Calculated properties

wurtzite CdTe (P63mc); DFT-r2SCAN; lattice thermal conductivity at room temperature, averaged over x, y and z 5.417 W m⁻¹ K⁻¹; lattice thermal conductivity perpendicular to the c axis at room temperature 5.270 W m⁻¹ K⁻¹; lattice thermal conductivity κL along c at room temperature 5.711 W m⁻¹ K⁻¹; mean phonon thermal conductivity κph at room temperature, excluding phonon-isotope scattering 5.498 W m⁻¹ K⁻¹; vs experimental value: CdTe (F-43m): thermal conductivity 7.5 W/(m K) (300 K); CdTe (zincblende, F-43m): thermal conductivity 6 W/(m K)
trigonal In2GaN3 (P-3m1), uniaxial [0001] strain of -0.75%; PET-OMat-S+D3(BJ) (machine-learned potential); lattice thermal conductivity at room temperature, averaged over x, y and z 4.466 W m⁻¹ K⁻¹; lattice thermal conductivity perpendicular to the c axis at room temperature 4.255 W m⁻¹ K⁻¹; lattice thermal conductivity κL along c at room temperature 4.890 W m⁻¹ K⁻¹; mean phonon thermal conductivity κph at room temperature, excluding phonon-isotope scattering 4.472 W m⁻¹ K⁻¹
hexagonal RbBeSb (P-6m2); DFT-r2SCAN (remark: doubtful: two programs disagree under PBEsol); lattice thermal conductivity at room temperature, averaged over x, y and z 7.488 W m⁻¹ K⁻¹; lattice thermal conductivity perpendicular to the c axis at room temperature 10.01 W m⁻¹ K⁻¹; mean phonon thermal conductivity κph at room temperature, excluding phonon-isotope scattering 7.601 W m⁻¹ K⁻¹
tetragonal ordered Sr0.5Ca0.5O (P4/mmm), (1,1) superlattice; DFT-r2SCAN; lattice thermal conductivity at room temperature, averaged over x, y and z 8.175 W m⁻¹ K⁻¹; lattice thermal conductivity perpendicular to the c axis at room temperature 8.633 W m⁻¹ K⁻¹; lattice thermal conductivity κL along c at room temperature 7.258 W m⁻¹ K⁻¹; mean phonon thermal conductivity κph at room temperature, excluding phonon-isotope scattering 8.225 W m⁻¹ K⁻¹